1. ordered Cd0.5Hg0.5S0.5Te0.5 (P3m1), +0.5% uniaxial deformation along [0001]: PBE0 theoretical band gap 0.52 eV
2. InGaAlSb3 (indium gallium aluminum antimonide) (P3m1), under uniaxial strain of +2.25% in the [1-100] direction, other dimensions fixed: DFT (r2SCAN) E_strain 4.408 meV/atom, σ_uniaxial (tensile > 0) 1.977 GPa
3. ZrSnSe4 (zirconium tin selenide), isolated sheet, biaxial strain ε_∥ = +1.5%: DFT-PBE frequency of the lowest Γ-point optical mode (negative values denote imaginary frequencies) 14.65 1/cm
4. MgLa2BiO6 (magnesium lanthanum bismuth oxide) (R-3): DFT-PBEsol unit-cell edge length a 5.900 angstrom, c 13.94 angstrom, theoretical density 7.194 g/cm³, nearest-neighbor distance averaged over all atoms 2.148 angstrom, shortest La–X distance (X in the first shell) 2.346 angstrom, maximum first-shell bond length around lanthanum 2.346 angstrom
5. Ge2SiN4 (Cc), -2% uniaxial deformation along [010]: DFT-PBEsol frequency of the lowest Γ-point optical mode (negative values denote imaginary frequencies) 161.3 1/cm, direction-averaged optical dielectric constant 5.384, orientationally averaged refractive index in the long-wavelength limit 2.320
6. Ta3VS10 (tantalum vanadium sulfide) (Pmm2): optB88-vdW cell volume per atom 22.0 Å³/atom
7. Co2TiAg (Pmm2): EAM (force field) (remark: doubtful: it relaxed to a cell whose proportions differ from the given one's by over 8%) Voigt–Reuss–Hill shear modulus 46.08 GPa, VRH-averaged elastic modulus E 124.3 GPa, ν_VRH 0.348, longitudinal wave velocity of the polycrystalline aggregate 5.022 km s⁻¹, v_t (polycrystal) 2.423 km s⁻¹, θ_D from elastic constants 332.7 K
8. Pb2TiNbO6 (lead titanium niobium oxide) (P4/mmm): SevenNet-0 (machine-learned potential) (remark: without LO-TO splitting) maximum zone-center phonon frequency (no LO-TO splitting) 463 1/cm
9. In2GaPAs2 (Immm), under an applied pressure of 1 GPa: DFT (LDA) cell volume per atom 20.3 Å³/atom
10. Ba4Nb2O9 (barium niobium oxide) (P63/m), (0001) in-plane biaxial strain of +1.6%: DFT-PBEsol unit-cell edge length a 6.149 angstrom, c 16.23 angstrom, theoretical density 5.495 g/cm³, nearest-neighbor distance averaged over all atoms 2.152 angstrom, shortest O–X distance (X in the first shell) 1.891 angstrom, maximum first-shell bond length around oxygen 2.161 angstrom
11. intermetallic Au6InSn (P4/mmm): DFT (LDA) theoretical band gap 0.00 eV
12. Pb3ZnSnS5 (lead zinc tin sulfide) (I4mm): PET-OMAD-S (machine-learned potential) E_form -0.49 eV per atom
13. Bi2As2SeTe5, sheet, on the lattice of Bi2Sb2SeTe5: DFT (LDA) (remark: doubtful) ionization energy 5.19 eV
14. ZrSe2 (zirconium selenide), isolated sheet, in the SnSe2 lattice: AM05 electron affinity χ 5.09 eV
15. Ba3ZrTi2O9 (barium zirconium titanium oxide) (P4mm), (001) in-plane biaxial strain of -3.6%: rigid-ion Morse (force field) (remark: doubtful) cell volume per atom 13.0 Å³/atom
16. HgZnS2 (P3m1), at 2 GPa: DFT-PBEsol cell volume per atom 21.6 Å³/atom
17. K4Sb2O5 (Amm2), -2.4% uniaxial deformation along [001]: PET-OMat-S (machine-learned potential) cell volume per atom 21.4 Å³/atom
18. InGa2P2As (Imm2), -2.4% uniaxial strain along [100]: HSE06@PBE theoretical band gap 1.41 eV
19. Zr3Sn3N8 (zirconium tin nitride) (R3): DFT-PBE average electron effective mass 0.29 m_0
20. beta-Li3PO4, +0.8% uniaxial deformation along [001]: HSE06@PBE theoretical E_g^dir 7.757 eV; vs lab value: unstrained Li3PO4 (Pnma): optical gap 8.37 eV (single crystal, 78 K, optical absorption edge at K = 100 cm-1)
21. ordered Sc0.5Ga0.5YN2 (P-42m): PET-OMat-S (machine-learned potential) C44 48.26 GPa, ν_VRH 0.343, longitudinal wave velocity of the polycrystalline aggregate 6.226 km s⁻¹, v_t (polycrystal) 3.043 km s⁻¹, θ_D from elastic constants 406.7 K
22. ordered VSn0.5Ge0.5 (Pmmm): DFT-PBEsol cell volume per atom 15.7 Å³/atom
23. NbMoN2 (P-3m1): PW91 DOS within ~0.2 eV of E_F 0.387 states/eV per atom, mean Fermi speed 6.107 10⁵ m/s
24. WC-type MoN (P-6m2), +2.4% biaxial strain in the (0001) plane, other dimensions held: PET-MAD-S 1.6 (machine-learned potential) (remark: without LO-TO splitting) maximum zone-center phonon frequency (no LO-TO splitting) 385 1/cm